Computed values

| Formula | Symmetry | Case | Method | Remark | Result | expt. |
|---|---|---|---|---|---|---|
| HfNbS4 | - | sheet | PBE | doubtful | density of states within about 0.4 eV of the Fermi level 0.556 states/eV per atom | - |
| Al2NP | R3m | sulfur dopant on a phosphorus site, 14.3% S-doped | LDA | - | calculated gap between filled and empty levels 0.000 eV | - |
| Ge3STe2 | Cm | - | PBEsol | - | lowest optical phonon at the zone centre (negative if imaginary) 52.09 cm⁻¹ | - |
| yttrium diboride | - | (11-20) surface slab, t ≈ 12 Å, outermost Y atoms replaced with Hf | PBE+rVV10L | - | work function 4.20 eV | - |
| GeBiSbTe4 | R3m | nanosheet, 1 layer thick | r²SCAN | doubtful | ionization potential 5.23 eV | - |
| ordered AlAs0.5Sb0.5 | R3m | neutral hydrogen interstitial defect, 28-atom supercell, referenced to the pure elements | PET-OMat-S (machine-learned potential) | - | defect formation energy 1.15 eV | - |
| antimony triselenide | Pnma | nanosheet, 1 layer thick | PBE0@PBE | - | ionization potential 5.80 eV | Sb2Se3 (orthorhombic, Pbnm setting, Pnma): ionisation energy = 5.13 eV ((100) face, XPS valence band edge and secondary electron cut-off) |
| La4Hf3TiO14 | R-3m | - | PW91 | - | volume 14.1 Å³ per atom | - |